| Compound | Space group | System | experimental value | Theory | Remark | Result |
|---|---|---|---|---|---|---|
| WMoSe4 | - | nanosheet, +1.5% equibiaxial in-plane strain | - | LDA | - | average nearest-neighbor distance ⟨dNN⟩ 2.518 angstrom; thickness d from the bottommost to the topmost atom 3.293 angstrom; shortest bond length from W to its first coordination sphere 2.516 angstrom; longest W bond length in the first coordination shell 2.521 angstrom |
| LaLuO3 (lanthanum lutetium oxide) | P3m1, No. 156 | ε_biax = +3% in the (0001) plane | - | PBEsol | - | lattice strain perpendicular to the (0001) planes -3.666 % |
| GaAlN2 | F-43m, No. 216 | - | - | PBEsol | - | calculated Eg 2.70 eV |
| InGaAl6N8 | Pm, No. 6 | uniaxial [010] strain of +2.4% | - | PBEsol | - | average volume per atom 11.3 Å³/atom |
| quadruple perovskite CCTO | - | - | - | PBEsol | - | magnetization M 0.15 μB/atom |
| MoSeTe | R3m, No. 160 | ε_biax = +1% in the (0001) plane | - | PBE+D3(BJ) | - | average volume per atom 22.0 Å³/atom |
| RbKAl2Cl8 | Cmmm, No. 65 | - | - | SevenNet-0 (machine-learned potential) | - | average volume per atom 27.4 Å³/atom |
| Cs2SnBr3I3 | R3m, No. 160 | ε_biax = -2% in the (11-20) plane | - | r²SCAN | - | directional harmonic mean hole mass ⟨1/mh*⟩⁻¹ 0.804 m₀; energy difference ΔE with respect to the unstrained lattice 2.524 meV/atom; ⟨σ∥⟩ (tension positive) -0.457 GPa |
| BiAs (bismuth arsenide) | F-43m, No. 216 | - | - | PBEsol | - | formation energy per atom 0.29 eV per atom |
| MoCo2 | Fd-3m, No. 227 | ε_biax = -2.4% in the (001) plane | - | rev-vdW-DF2 | - | magnetization M 0.28 μB/atom |
| YAlGa2N4 | I-4, No. 82 | uniaxial [001] strain of -0.8% | - | mBJ | - | directional harmonic mean hole mass ⟨1/mh*⟩⁻¹ 1.937 m₀ |
| Sr2InPO6 | Fm-3m, No. 225 | - | - | PBEsol | doubtful | directional harmonic mean hole mass ⟨1/mh*⟩⁻¹ 1.043 m₀ |
| HGaO2 | P213 | - | HGaO2 (Pnma): formation enthalpy = -705.1 kJ/mol (powder, from solubility measurements and heat-capacity entropy) | LDA | doubtful: it includes the strain energy of another functional's geometry | formation energy per atom -1.81 eV per atom |
| W6PdZn | P4/mmm | -0.8% uniaxial strain along [110] | - | PBE | - | mean strain normal to the load axis 0.315 % |
| SnMoS4 | P21/m, No. 11 | (001) plane strained biaxially by -1.5%, remaining dimensions unchanged | - | PBE+D3(BJ) | - | calculated Eg 0.00 eV |
| NiH | Fm-3m | - | - | AM05 | - | average volume per atom 6.2 Å³/atom |
| Cd2FeGeO5 | P4/nmm | - | - | r²SCAN | - | magnetization M 0.46 μB/atom |
| K2AuSbCl6 | Fm-3m, No. 225 | - | - | mBJ | - | calculated Eg 0.83 eV |
| SnAsSe3 | - | nanosheet, uniaxial strain of +4.8% in the sheet plane, transverse to the shortest primitive vector | - | r²SCAN | - | conduction band minimum below the vacuum level 4.56 eV |
| Pb5S2Te3 | I4/mmm, No. 139 | - | - | PET-MAD-S 1.6 (machine-learned potential) | without LO-TO splitting | highest Γ-point phonon frequency 195 cm-1 |
| Li2NbSe2 | P-4m2, No. 115 | - | - | r²SCAN | - | average volume per atom 20.5 Å³/atom |
| alpha-Ga2O3 | R-3c | - | band gap = 5.1 eV (α, corundum) | PBE | - | calculated Eg 2.67 eV |
| RuNiSi4 | R-3m, No. 166 | - | - | vdW-DF-cx | doubtful: it includes the strain energy of another functional's geometry | formation energy per atom -0.35 eV per atom |
| MgPb2Se2Te | Imm2, No. 44 | ε_biax = -1.5% in the (010) plane | - | GLLB-SC | - | calculated Eg 1.23 eV |
| Ba2Ag2CSe | P-6m2, No. 187 | - | - | PET-OMAD-S (machine-learned potential) | - | formation energy per atom -0.06 eV per atom |
| Sn2PbSi | R3m, No. 160 | uniaxial [0001] strain of +2% | - | MACE-MPA-0 (machine-learned potential) | - | energy difference ΔE with respect to the unstrained lattice 1.774 meV/atom; longitudinal stress in uniaxial tension (+) or compression (−) 0.868 GPa |
| InGa3S4 | P3m1, No. 156 | - | - | LDA | - | formation energy per atom -0.78 eV per atom |
| CSi4 | R3m, No. 160 | - | - | PBEsol | - | electronic density of states near the Fermi level (within about 0.2 eV) 0.165 states/eV per atom |
| HgZnSTe | R3m, No. 160 | - | - | PBE | doubtful: the pseudopotential, basis or grid may have caused an error | frequency of the lowest Γ-point optical mode (negative values denote imaginary frequencies) -128.8 cm-1 |
| TaNiAl2 | I4/mmm, No. 139 | - | - | PBE | - | frequency of the lowest Γ-point optical mode (negative values denote imaginary frequencies) 106.7 cm-1 |
| PdCoSi4 | R-3m, No. 166 | at a pressure of 1.5 GPa | - | SCAN | - | electronic density of states near the Fermi level (within about 0.2 eV) 0.170 states/eV per atom |
| SnGeSi6 | P-42m, No. 111 | - | - | SevenNet-0 (machine-learned potential) | - | frequency of the lowest Γ-point optical mode (negative values denote imaginary frequencies) 105.5 cm-1 |